Computed values

At the DFT-PBEsol level, cubic Ag3Sn (space group Fm-3m, no. 225) shows a volume of 18.2 Å³/atom. Measurements on Ag3Sn (Pmmn) find a volume of 18.49 Å³/atom (diffraction). According to PET-OMat-S (machine-learned potential), orthorhombic HFeO2 (space group Cmcm, no. 63) has a volume of 9.1 Å³/atom. As measured, HFeO2 (Cmc21) has a volume of 9.31 Å³/atom (diffraction).